Computed values

compound; space group; system; experiment; method; remark; result
CaLa2Te3; P-3m1; -; -; DFT-HSE06; -; mean atomic volume 33.4 Å³/atom
Hf4PtZn; P4/mmm; -; -; LAK; -; mean atomic volume 20.1 Å³/atom
VTa3; P4/mmm; on the lattice of VW3; -; DFT-r2SCAN; -; "bulk resistivity × MFP, basal plane 3.904 10⁻¹⁶ Ω m²; ρλ figure of merit for c-axis transport 3.740 10⁻¹⁶ Ω m²"
orthorhombic LaGaO3; -; (001) biaxial strain, ε = -0.75%; -; CHGNet 0.3.0+D3(BJ) (machine-learned potential); -; "strain energy per atom 0.955 meV atom⁻¹; mean in-plane stress σ∥ (positive = tensile) -1.691 GPa"
ordered Ta0.25Nb1.75Pt; I4mm; -; -; r²SCAN+SOC; -; enthalpy of formation -0.42 eV atom⁻¹
Mg2LaZn2; I4/mmm; -; -; SevenNet-l3i5 (machine-learned potential); without LO-TO splitting; top zone-centre optical mode 236 cm^-1
ScFeGa5; P4/mmm; -; -; HISS; -; calculated electronic band gap 0.00 eV
2H-YCuO2; P63/mmc; under 10 GPa pressure; -; DFT-PBEsol; -; lowest zone-centre optic mode frequency (negative when imaginary) 15.81 cm^-1
LaPtAs; Cmcm; -; -; DFT-HSE06; -; calculated electronic band gap 0.00 eV
Sc2In3AlN6; C2/m; -; -; DFT-r2SCAN; -; "a 10.54 Å; lattice constant b 3.205 Å; lattice parameter c 9.021 Å; mass density 6.553 g/cm3; avg. NN distance rNN 2.194 Å; lattice angle β of the conventional cell 114.9 deg"
Ba2Ag; P-3m1; -; -; DFT-HSE06; -; mean atomic volume 54.1 Å³/atom
titanite-type CaGe2O5; C2/c; -3% uniaxial strain along [010]; -; RS-DDH; -; calculated electronic band gap 5.83 eV
ordered ScSb0.2P0.8; Immm; -; -; MACE-MPA-0 (machine-learned potential); -; enthalpy of formation -1.33 eV atom⁻¹
ZrTaV4; F-43m; -; -; DFT-HSE06; -; lowest zone-centre optic mode frequency (negative when imaginary) 114.7 cm^-1
In2Ga4AlP7; Imm2; -2% axial strain in the [100] direction; -; DFT-PBEsol; -; lowest zone-centre optic mode frequency (negative when imaginary) 49.51 cm^-1
Y2HfN3; P-3m1; -; -; DFT-r2SCAN; -; ρλ figure of merit for c-axis transport 20.31 10⁻¹⁶ Ω m²
RbK2AgO2; I4/mmm; -; -; DFT-PBEsol; -; B0 32 GPa
TaNb4; I4/mmm; -; -; DFT-HSE06; doubtful: it includes the strain energy of another functional's geometry; enthalpy of formation 0.00 eV atom⁻¹
SiC; Cmmm; (001) biaxial strain, ε = -0.8%; unstrained SiC (3-layer polytype, F-43m): highest zone-centre phonon 795 cm⁻¹ (Raman); rev-vdW-DF2; without LO-TO splitting; top zone-centre optical mode 1424 cm^-1
ordered CuAl0.5Ga0.5S0.5Te1.5; P1; -; -; DFT-HSE06; -; calculated electronic band gap 1.66 eV
MgLa2YN; P4/mmm; on the lattice of MgLa2InN; -; DFT-HSE06; without LO-TO splitting; top zone-centre optical mode 366 cm^-1
LiZnP; P4/nmm; -; -; DFT (LDA); -; average electron effective mass 0.43 m0
AgInSe2; R-3m; +1.5% axial strain in the [1-100] direction; -; DFT-r2SCAN; -; ⟨ε⊥⟩ -0.171 %
La2ZrScGe2; Immm; under 8 GPa pressure; -; DFT-HSE06; -; density of states within about 0.2 eV of the Fermi energy 0.870 states/eV per atom
Sr2NiCuSb2; P-6m2; -; -; HISS; -; calculated electronic band gap 0.00 eV
RbNbO3; R3m; -; -; DSH; -; calculated lowest direct band-gap energy E_dir 5.914 eV
MnCuGa; P63/mmc; -; -; DFT-PBEsol; -; "density of states within about 0.2 eV of the Fermi energy 0.580 states/eV per atom; electron spin polarization in an energy window around EF -32.46 %; largest atomic spin magnetic moment 2.910 μ_B"
Nb4C2SnS; P-6m2; -; -; PET-OMat-S (machine-learned potential); -; mean atomic volume 15.1 Å³/atom
YTaN2O; Pmc21; -; -; DFT-PBEsol; -; "hole effective mass mh* harmonically averaged over directions 0.663 m0; G_VRH 97.27 GPa; VRH-averaged elastic modulus E 245.7 GPa; Poisson's ratio νH in the Hill approximation 0.263; longitudinal wave velocity of the polycrystalline aggregate 6.001 km/s"
ScTiPt2; P4/mmm; -; -; DFT-r2SCAN; -; "mass density 11.91 g/cm3; avg. NN distance rNN 2.743 Å; a 3.104 Å; lattice parameter c 6.987 Å; mean distance between the platinum site and the 13 closest atoms 2.920 Å"
ordered Ba0.8Sr0.2Te; R-3m; +3.6% axial strain in the [0001] direction; -; rev-vdW-DF2; -; calculated lowest direct band-gap energy E_dir 1.975 eV
vacancy-ordered double perovskite Cs2HfBr6; -; -; -; DFT-HSE06; -; calculated lowest direct band-gap energy E_dir 4.524 eV